Simulation summary

Ba3SrF8 [Pm-3m] by DFT (PBEsol) -> ΔE_f -3.93 eV atom⁻¹
monoclinic Bi5SbTe9 [Cm], 2D sheet, layer number N = 1 by PBE+D3(BJ) -> ΔE_f -0.12 eV atom⁻¹
rhombohedral CdMgAl3GaO8 [R3m] by DFT (PBEsol) -> ΔE_f -2.59 eV atom⁻¹
rhombohedral CdInAlS4 [R3m] by PBE+D3(BJ) -> ΔE_f -0.78 eV atom⁻¹
orthorhombic WMoS4 [Pmma] by PET-MAD-S 1.6+D3(BJ) (machine-learned potential) -> ΔE_f -1.04 eV atom⁻¹
monoclinic GaScAl2B2N6 [Cm] by vdW-DF-cx (remark: doubtful: it includes the strain energy of another functional's geometry) -> ΔE_f -1.18 eV atom⁻¹
monoclinic In5AlN6 [P2/m] by DFT-LDA (remark: doubtful: it includes the strain energy of another functional's geometry) -> ΔE_f -0.20 eV atom⁻¹
monoclinic BiSb3Se3Te3 [Cm], 2D sheet, layer number N = 1 by PBE+D3(BJ) -> ΔE_f -0.13 eV atom⁻¹
MgZnO2 [P3m1] by DFT (PBE) (remark: doubtful: it includes the strain energy of another functional's geometry) -> ΔE_f -2.08 eV atom⁻¹
orthorhombic Sc2NbVAl4Sb4 [C222] by PET-OMat-S (machine-learned potential) -> ΔE_f -0.21 eV atom⁻¹
monoclinic TaSnS4 [P2/m] by DFT-LDA -> ΔE_f -0.80 eV atom⁻¹
trigonal In3Ga9Te2SeS9 [P31m] by MACE-MPA-0+D3(BJ) (machine-learned potential) -> ΔE_f -0.59 eV atom⁻¹
tetragonal CaFeCoP2 [I-4m2] by PBE+D2 (remark: doubtful: it includes the strain energy of another functional's geometry) -> ΔE_f -0.93 eV atom⁻¹
Mn3ZnCo2Ga2N2 [Fmmm] by PET-OMat-S (machine-learned potential) -> ΔE_f -0.14 eV atom⁻¹
FeCu [P4/mmm] by DFT (PBE) -> ΔE_f 0.15 eV atom⁻¹; vs expt.: FeCu (alloy, Fm-3m): formation enthalpy = 25.99 kJ/mol (DSC heat of decomposition into Fe and Cu)
monoclinic CdSbS2Br [C2/m] by DFT (PBE) -> ΔE_f -0.55 eV atom⁻¹
tetragonal NaSr2LaTi4O12 [P-42m] by DFT (PBE) -> ΔE_f -3.10 eV atom⁻¹
C54-TiSi2 by DFT (PBE) -> ΔE_f -0.56 eV atom⁻¹; vs expt.: formation enthalpy = -170 kJ/mol (give or take 0.029, by high-temperature calorimetry)
Li4La4Si5Ge [Cm] by PET-MAD-S 1.6 (machine-learned potential) -> ΔE_f -0.70 eV atom⁻¹
Ca12BiP2Sb3O3 [Fmm2] by DFT (PBE) (remark: doubtful: it includes the strain energy of another functional's geometry) -> ΔE_f -1.61 eV atom⁻¹
monoclinic Ni3Bi4 [C2/m] by SevenNet-l3i5 (machine-learned potential) -> ΔE_f -0.01 eV atom⁻¹
Pt2GeSi [Pmc21] by DFT (PBE) -> ΔE_f -0.55 eV atom⁻¹
Ni2AlSb [Pmm2] by PET-OMat-S (machine-learned potential) -> ΔE_f -0.20 eV atom⁻¹
SrCaTiRuO6 [Pmmm] by DFT (PBEsol) -> ΔE_f -2.57 eV atom⁻¹